Simulation summary

BaLaTe2 (R-3m), +1% biaxial strain in the (0001) plane; HSE06; V/N: 38.1 A^3/atom
In2Al2N3As (Pm), under biaxial strain of -1% in the (001) plane; r2SCAN+SOC; V/N: 15.1 A^3/atom
Li2Tl2STe3 (C2); MACE-MPA-0+D3(BJ) (machine-learned potential); V/N: 29.7 A^3/atom
Zr2Ga (P6_3/mmc); r2SCAN; V/N: 20.0 A^3/atom [observed: Zr2Ga (I4/mcm): volume 20.39 Å³/atom (diffraction)]
Pd2RhIn3 (P-3m1); SevenNet-0 (machine-learned potential); V/N: 17.7 A^3/atom
BaEu4Li (P4/mmm); PBEsol; V/N: 38.2 A^3/atom
Ti2Ag (I4/mmm), uniaxially strained by -0.5% along [001]; r2SCAN; V/N: 17.1 A^3/atom
BaSi2 (P4_332), under biaxial strain of +2.4% in the (001) plane; PBEsol+D3(BJ)-ATM+SOC; V/N: 24.4 A^3/atom [observed: unstrained BaSi2 (P-3m1): volume 25.20 Å³/atom (diffraction)]
Hg4STe3 (P3m1); r2SCAN; V/N: 33.1 A^3/atom
NbSnSSe3 (P3m1); r2SCAN+rVV10; V/N: 23.6 A^3/atom
tetragonal PbTiO3 (P4mm), uniaxially strained by -0.75% along [110]; WC (remark: doubtful: it relaxed to a cell whose proportions differ from the given one's by over 8%); V/N: 12.3 A^3/atom [observed: unstrained PbTiO3 (P4mm): volume 12.67 Å³/atom (158 K, diffraction)]
InBiO4 (Cmmm); LDA; V/N: 13.1 A^3/atom
Sc4Pt4Bi3Sb (P-43m); PET-OMAD-S (machine-learned potential); V/N: 21.9 A^3/atom
cubic BaFeO3 (Pm-3m); r2SCAN+rVV10; V/N: 12.1 A^3/atom [observed: BaFeO3 (R3m): volume 13.08 Å³/atom (293 K, diffraction)]
MoBr6 (P-31m), pressurized to 1.5 GPa; HSE06+D3(BJ); V/N: 25.8 A^3/atom
La2BCl (R-3m); HSE06; V/N: 26.1 A^3/atom
Zr2GaC (R3m); r2SCAN; V/N: 17.0 A^3/atom
BaSn2 (Imma); PBEsol; V/N: 32.4 A^3/atom [observed: BaSn2 (P-3m1): volume 34.65 Å³/atom (293 K, diffraction)]
SrZrP2O8 (C2/m); LDA; V/N: 13.4 A^3/atom
In2Ga4As3NSb2 (P1); r2SCAN; V/N: 24.0 A^3/atom
CsAuF6 (R-3m), under biaxial strain of -0.5% in the (0001) plane; r2SCAN; V/N: 18.4 A^3/atom
Zr2Pt2Se7Te (P3m1), uniaxially strained by +0.5% along [1-100]; rVV10; V/N: 24.8 A^3/atom
CaRuIrAs2 (I-4m2); HSE06; V/N: 18.6 A^3/atom
Ti8ZnCd (Cmmm); r2SCAN+SOC; V/N: 17.2 A^3/atom